Thermal expansion at 300 K, by material and method

Nb (Im-3m). Calculations give 8.1 10⁻⁶/K with r2SCAN meta-GGA, 7.175 10⁻⁶/K with DFT (PBEsol), 7.617 10⁻⁶/K with DFT (PBE), 6.929 10⁻⁶/K with DFT-LDA and 8.308 10⁻⁶/K with PET-OMAD-S (machine-learned potential). In the lab it is 7.2 10⁻⁶/K (mean up to 100 C) and 7.1 10⁻⁶/K (bcc, 291 to 373 K).

beta-CaCr2O4. Calculations give 7.5 10⁻⁶/K with HSE06 hybrid DFT and 7.3 10⁻⁶/K with hybrid HSE06, quasi-harmonic to first order. In the lab it is 9.47 10⁻⁶/K (301 to 973 K, high-temperature synchrotron X-ray diffraction).

Nb3B2 (P4/mbm). Calculations give 5.3 10⁻⁶/K with r2SCAN meta-GGA. Measurements give 13.8 10⁻⁶/K (300 to 1300 K).

FeSi-type CrSi. Calculations give 8.703 10⁻⁶/K with PET-OMAD-S (machine-learned potential), 9.4 10⁻⁶/K with r2SCAN meta-GGA and 7.079 10⁻⁶/K with DFT (PBEsol). In the lab it is 11.3 10⁻⁶/K (293 to 1043 K).

CrB-type ScSi. Calculations give 8.784 10⁻⁶/K with DFT (PBEsol), 9.282 10⁻⁶/K with PET-OMAD-S (machine-learned potential) and 9.3 10⁻⁶/K with r2SCAN meta-GGA. Experiment gives 9.4 10⁻⁶/K (293 to 853 K).

β-HgS (F-43m). Calculations give 2.571 10⁻⁶/K with DFT (PBEsol), 3.2 10⁻⁶/K with PBEsol, quasi-harmonic to first order and 6.579 10⁻⁶/K with DFT (PBE). In the lab it is 7.7 10⁻⁶/K (zincblende, 300 K).

YAG (Y3Al5O12) (Ia-3d). Calculations give 6.5 10⁻⁶/K with r2SCAN meta-GGA. Measurements give 6.9 10⁻⁶/K (310 K).

AlB2-type ZrB2 (P6/mmm). Calculations give 5 10⁻⁶/K with r2SCAN meta-GGA, 4.991 10⁻⁶/K with DFT (PBE), 4.506 10⁻⁶/K with DFT-LDA, 4.8 10⁻⁶/K with a learned potential, quasi-harmonic to first order, on a structure that the potential relaxed and DFT didn't and 4.656 10⁻⁶/K with DFT (PBEsol). In the lab it is 6.9 10⁻⁶/K (hexagonal, 293 to 1273 K), 5.9 10⁻⁶/K (AlB2 type (C32), ceramic) and 6.8 10⁻⁶/K (hexagonal, 298 to 1273 K).

beta-Y2Si2O7 (C2/m). Calculations give 1.432 10⁻⁶/K with PET-OMAD-S (machine-learned potential), 2.1 10⁻⁶/K with first-order quasi-harmonic phonons in HSE06 (with r2SCAN's k-mesh correction), 1.267 10⁻⁶/K with r2SCAN meta-GGA, 1.108 10⁻⁶/K with DFT (PBEsol) and 2.1 10⁻⁶/K with fully quasi-harmonic phonons in HSE06 (with r2SCAN's k-mesh correction). Measurements give 4 10⁻⁶/K (powder, 293.15 to 1473.15 K, high-temperature X-ray diffraction) and 4.73 10⁻⁶/K (powder, 298.15 to 1773.15 K, high-temperature X-ray diffraction).

FeB-type LaSi. Calculations give 9.9 10⁻⁶/K with r2SCAN meta-GGA, 12.6 10⁻⁶/K with PET-OMAD-S (machine-learned potential) and 8.529 10⁻⁶/K with DFT (PBEsol). Measurements give 8.3 10⁻⁶/K (293 to 793 K).

alpha-ThSi2-type LaSi2. Calculations give 16 10⁻⁶/K with PET-MAD, quasi-harmonic to first order (on a structure that the potential relaxed and DFT didn't), by a learned potential. In the lab it is 7.8 10⁻⁶/K (293 to 843 K).

double perovskite Ba2MgWO6 (Fm-3m). Calculations give 10.99 10⁻⁶/K with PET-OMAD-S (machine-learned potential), 9.861 10⁻⁶/K with r2SCAN meta-GGA and 10.31 10⁻⁶/K with DFT (PBEsol). Experiment gives 12 10⁻⁶/K (cubic perovskite, 298 to 1473 K) and 11.9 10⁻⁶/K (298 to 1473 K, high-temperature X-ray diffraction).